Simulation summary

* rocksalt indium phosphide, Sb_P, on 1 of 16 sublattice sites: r2SCAN meta-GGA substitution energy E_sub 0.57 eV
* CaSnO3 (space group Cmcm): HSE06 hybrid DFT a-axis lattice constant 3.120 angstrom, unit-cell edge length b 10.37 angstrom, c-axis length 7.525 angstrom, ρ_calc 5.643 g cm⁻³, average nearest-neighbor distance 2.120 angstrom, closest atom–atom distance 2.047 angstrom [experiment: CaSnO3 (perovskite type, Pnma): density 5.572 g/cm³ (X-ray cell volume)]
* orthorhombic GaIn₅P₅As (space group Pmm2, #25), Va_In[0] (site 5 of 5), 24-atom supercell, elemental reference states: PET-OMat-S (machine-learned potential) energy of formation 3.04 eV
* hexagonal AgAu₅ (10-10) (space group P-62m, #189), thickness t = 4.3 Å: DFT (PBEsol) theoretical energy band gap 0.00 eV
* orthorhombic Ni₃Fe₂Mn₂ (space group Imm2, #44): MACE-MPA-0 (machine-learned potential) ΔEf 0.02 eV atom⁻¹
* orthorhombic Ru₂Ir₃Cr (space group Amm2, #38): MACE-MPA-0 (machine-learned potential) ΔEf -0.11 eV atom⁻¹
* V3Mo5N8 (space group P-3m1), neutral Mo vacancy (site 3 of 3), 32-atom cell: r2SCAN meta-GGA mean density of states in a window of roughly ±0.4 eV centred on EF 0.465 states/eV per atom
* monoclinic ordered SnS₀.₂Se₀.₈ (100) (space group C2/m, #12), thickness t = 6.0 Å: HSE12 theoretical lowest direct bandgap 1.403 eV
* Nb2RhAu2 (space group Immm), neutral Rh vacancy, 35-atom cell, from the pure elements: DFT (PBEsol) energy of formation 3.58 eV
* tetragonal In₂ScYN₄ (110) (space group P4mm, #99), thickness t = 11.7 Å: r2SCAN meta-GGA surface energy σ 0.97 J/m2
* tetragonal Ir₃MnLa₂P₄ (space group P-4m2, #115), Mn_P[0] (site 1 of 3), 30-atom supercell, elemental reference states: mBEEF (remark: doubtful: it includes the strain energy of another functional's geometry) energy of formation -0.52 eV
* monoclinic Al₂InP₃ (space group Cc, #9): DFT (PBEsol) polycrystalline shear wave velocity 3.519 km s⁻¹, Debye temperature ΘD from the average sound velocity 417.1 K
* tetragonal NiLaGe (100) (space group P4/nmm, #129), thickness t = 4.2 Å: mBEEF mean density of states in a window of roughly ±0.2 eV centred on EF 0.980 states/eV per atom
* hexagonal Au₃Ag₃La₂Ca (space group P-62m, #189): PET-OMat-S (machine-learned potential) bulk modulus B0 56 GPa
* Ga2Al5P5As2 (space group Cm), neutral Al vacancy (site 5 of 5), 28-atom cell, from the pure elements: DFT-LDA (remark: doubtful: it includes the strain energy of another functional's geometry) energy of formation 4.87 eV
* monoclinic AlFrPo₂ (100) (space group C2/c, #15), thickness t = 11.2 Å: HSE06 hybrid DFT E_vac − E_CBM 2.67 eV
* tetragonal PtCo₂Rh (100) (space group I-4m2, #119), thickness t = 5.5 Å: DFT (PBEsol) surface energy σ 2.69 J/m2
* rhombohedral AuPt (space group R-3m, #166): BEEF-vdW mean density of states in a window of roughly ±0.4 eV centred on EF 0.696 states/eV per atom
* β-lithium phosphate, Br_O (site 3 of 3), on 1 of 16 sublattice sites: r2SCAN meta-GGA substitution energy E_sub 6.54 eV
* orthorhombic ZnCaPbS₃ (space group Cmcm, #63): HSE06 hybrid DFT theoretical energy band gap 2.89 eV
* rhombohedral AlCu₂AgSc₄ (space group R-3m, #166), Cu_Ag[0], 32-atom supercell, elemental reference states: r²SCAN-L (remark: doubtful: it includes the strain energy of another functional's geometry) energy of formation -0.19 eV
* orthorhombic MgBaS₂ (001) (space group Pnma, #62), thickness t = 20.7 Å: rev-vdW-DF2 theoretical energy band gap 2.15 eV
* Ag2HfCl6 (space group P-31m), sheet, 1 layer: optB88-vdW IP 7.14 eV
* TaPt8 (space group I4/mmm): EAM (force field) elastic constant C44 67.24 GPa, Poisson's ratio from the Hill-averaged bulk and shear moduli 0.413, polycrystalline longitudinal elastic wave velocity vl 3.837 km s⁻¹, polycrystalline shear wave velocity 1.478 km s⁻¹, Debye temperature ΘD from the average sound velocity 200.8 K
* FeB-type zirconium monogermanide: AM05 (remark: doubtful: the average over energy may be far from the value at the Fermi level itself, and can even change the other way) mean density of states in a window of roughly ±0.4 eV centred on EF 0.319 states/eV per atom
* CaYAl2Si2 (space group C2/m): DFT (PBEsol) theoretical energy band gap 0.00 eV
* monoclinic CdTl₃Sb (space group P2₁/m, #11): rMS-RPBEl (remark: doubtful: it includes the strain energy of another functional's geometry) ΔEf 0.06 eV atom⁻¹
* orthorhombic SnAu₂BaS₄ (space group C222₁, #20): r2SCAN meta-GGA a-axis lattice constant 6.701 angstrom, unit-cell edge length b 11.18 angstrom, c-axis length 11.15 angstrom
* BiNbO4 (space group Cmc21): HSE06 hybrid DFT atomic volume 14.0 Å^3/atom [experiment: BiNbO4 (P-1): volume 13.55 Å³/atom (diffraction)]
* CaIrO3 (space group Cmcm), Se substituting for O (4-fold site), 1 in 18: rVV10 mean density of states in a window of roughly ±0.4 eV centred on EF 0.540 states/eV per atom
* monoclinic SnSeTe (110) (space group C2/m, #12), thickness t = 15.1 Å: r2SCAN meta-GGA (remark: doubtful: it includes the strain energy of another functional's geometry) surface energy σ 0.25 J/m2
* SnSi4C5 (space group Cm), Ge substituting for Si (site 1 of 4), 1 in 12: AM05 theoretical largest gap near EF 0.969 eV, theoretical ε(lowest unoccupied) − ε(highest occupied) 0.969 eV